Computed values

## CaIrFeGe2 (space group I-4m2), Ru substituting for Fe, 1 in 5
r²SCAN+rVV10 results
DOS near EF (about ±0.4 eV): 0.509 states/eV per atom
near-EF spin polarization: -12.54 %
net spin magnetic moment per cell: 9.951 μ_B
highest spin moment of any atom: 2.717 μ_B

## CoIr6Ni (space group No. 12), neutral Ir vacancy defect (Vac_Ir) (next to 2 Co, 8 Ir and 2 Ni), calculated in a cell of 32 atoms
r2SCAN results
DOS near EF (about ±0.4 eV): 1.013 states/eV per atom
near-EF spin polarization: -12.73 %
net spin magnetic moment per cell: 14.46 μ_B
highest spin moment of any atom: 2.024 μ_B

## OTiZr3 (space group No. 221)
r2SCAN results
DOS near EF (about ±0.4 eV): 0.827 states/eV per atom

## MgN6Ti5 (space group No. 12)
r²SCAN+SOC results
DOS near EF (about ±0.4 eV): 0.309 states/eV per atom

## silicon monotelluride (space group No. 164)
LDA results
DOS near EF (about ±0.4 eV): 0.214 states/eV per atom

## EuCuSb (space group P63/mmc), neutral Sb interstitial, 24-atom cell
HSE06 results
remark: doubtful
DOS near EF (about ±0.4 eV): 0.264 states/eV per atom

## delafossite copper(I) ferrite
MS0 results
DOS near EF (about ±0.4 eV): 0.216 states/eV per atom
near-EF spin polarization: -17.51 %
highest spin moment of any atom: 4.131 μ_B
expt.: ordered moment 4.4 μB (for Fe, by neutron diffraction)

## B6CaW2 (space group No. 71), Cl at the B position (Cl_B) (8-fold site), substitution level 1/18
HSE06 results
DOS near EF (about ±0.4 eV): 0.209 states/eV per atom